{"formula": "MgPbSe₂ (112̄0)", "sg": "R3̄m", "case": "6.1 Å thick", "xc": "HSE06@PBE", "calculated direct gap Eg,dir [eV]": 0.808}
{"formula": "nitrate of potash (112̄0)", "sg": "R3m", "case": "11.0 Å thick", "xc": "PBE0@PBE", "calculated direct gap Eg,dir [eV]": 5.996}
{"formula": "rutile hafnium dioxide (001)", "sg": "P4₂/mnm", "case": "8.0 Å thick", "xc": "HSE03", "calculated direct gap Eg,dir [eV]": 4.342, "measured": "bulk HfO2 (monoclinic, P21/c): smallest direct gap 5.61 eV (powder, 300 K, diffuse reflectance)"}
{"formula": "tripotassium phosphide (0001)", "sg": "P6₃/mmc", "case": "10.1 Å thick", "xc": "r2SCAN", "calculated direct gap Eg,dir [eV]": 0.604}
{"formula": "InScY₂N₄", "sg": "I4̄m2", "xc": "LDA", "calculated direct gap Eg,dir [eV]": 0.729}
{"formula": "SnGeSSe₃", "sg": "Pm", "xc": "HSE06", "calculated direct gap Eg,dir [eV]": 0.978}
{"formula": "PbSrCl₄ (112̄0)", "sg": "R3̄m", "case": "7.5 Å thick", "xc": "PBE0@PBE", "calculated direct gap Eg,dir [eV]": 5.545}
{"formula": "AlScN₂ (112̄0)", "sg": "P3m1", "case": "10.0 Å thick", "xc": "PBEsol", "calculated direct gap Eg,dir [eV]": 2.279}
{"formula": "Mo₂WS₆", "sg": "Cm", "case": "sheet, 1 ML", "xc": "HSE06", "calculated direct gap Eg,dir [eV]": 2.215}
{"formula": "body-centered tetragonal zinc(II) oxide (100)", "case": "8.3 Å thick", "xc": "WC", "calculated direct gap Eg,dir [eV]": 1.390, "measured": "bulk ZnO (wurtzite, P63mc): band gap 3.2 eV"}
{"formula": "BAlNP", "sg": "R3m", "case": "(11-20) surface, 9.5 Å film", "xc": "HSE06@PBE", "calculated direct gap Eg,dir [eV]": 2.154}
{"formula": "GeSiO4", "sg": "P-421m", "case": "(001) surface, 5.6 Å film", "xc": "r2SCAN", "calculated direct gap Eg,dir [eV]": 3.776}
{"formula": "3C-carborundum (110)", "case": "H-terminated 4.6 Å slab", "xc": "PBE0@PBE", "calculated direct gap Eg,dir [eV]": 4.545, "measured": "bulk SiC (3C, F-43m): smallest direct gap 5.8 eV (X5v-X1c critical point transition, assigned with band calculation, reflectivity)"}
{"formula": "rosiaite-type strontium metaantimonate (101̄1)", "case": "10.5 Å thick", "xc": "HSE06@PBE", "calculated direct gap Eg,dir [eV]": 3.946}
{"formula": "InScYN₃ (010)", "sg": "Imm2", "case": "9.4 Å thick", "xc": "r2SCAN", "calculated direct gap Eg,dir [eV]": 1.843}
{"formula": "LiBSe₂", "sg": "P3m1", "xc": "r2SCAN", "calculated direct gap Eg,dir [eV]": 0.396}
{"formula": "1T-HfS2", "sg": "P-3m1", "case": "sheet, 1 layer", "xc": "PBE", "calculated direct gap Eg,dir [eV]": 2.070}
{"formula": "Sn₃STe₂ (101̄0)", "sg": "P3̄m1", "case": "7.5 Å thick", "xc": "r2SCAN", "calculated direct gap Eg,dir [eV]": 0.774}
{"formula": "α-gallia (0001)", "case": "9.0 Å thick", "xc": "LDA", "calculated direct gap Eg,dir [eV]": 2.948, "measured": "bulk Ga2O3 (corundum, R-3c): smallest direct gap 5.32 eV"}
{"formula": "In2AlP3", "sg": "P3m1", "case": "(11-20) surface, 8.1 Å film", "xc": "PBEsol", "calculated direct gap Eg,dir [eV]": 1.582}
{"formula": "GaCuPCl", "sg": "R3m", "xc": "r2SCAN", "calculated direct gap Eg,dir [eV]": 1.778}
{"formula": "GaAl₂PAs₂ (100)", "sg": "Imm2", "case": "5.9 Å thick", "xc": "HSE06@PBE", "calculated direct gap Eg,dir [eV]": 1.250}
{"formula": "ScLiTe₂ (112̄0)", "sg": "R3m", "case": "9.2 Å thick", "xc": "HSE06", "calculated direct gap Eg,dir [eV]": 1.549}
{"formula": "Ga₃InAs₄ (010)", "sg": "Cm", "case": "10.4 Å thick", "xc": "PBE", "calculated direct gap Eg,dir [eV]": 0.921, "measured": "In0.25Ga0.75As (alloy, F-43m): band gap 1.18 eV (film, strained on GaAs, optical measurement)"}